Computed values

DFT (PBEsol) run on Ba2MnTeO6 (Fm-3m), under biaxial strain of +1.5% in the (001) plane, other dimensions fixed (remark: not the ground state) finished: magnetic moment = 0.50 μB per atom
DFT (r2SCAN) run on rock-salt PbTe (Fm-3m), +2.25% uniaxial strain along [110] finished: volume = 35.2 Å³ per atom; vs expt.: unstrained PbTe (Fm-3m): volume 33.60 Å³/atom (diffraction)